Calculated properties

chalcopyrite CuGaS2 (space group I-42d) by optB88-vdW → V/N 19.4 Å^3/atom [experiment: volume = 18.75 Å³/atom (diffraction)]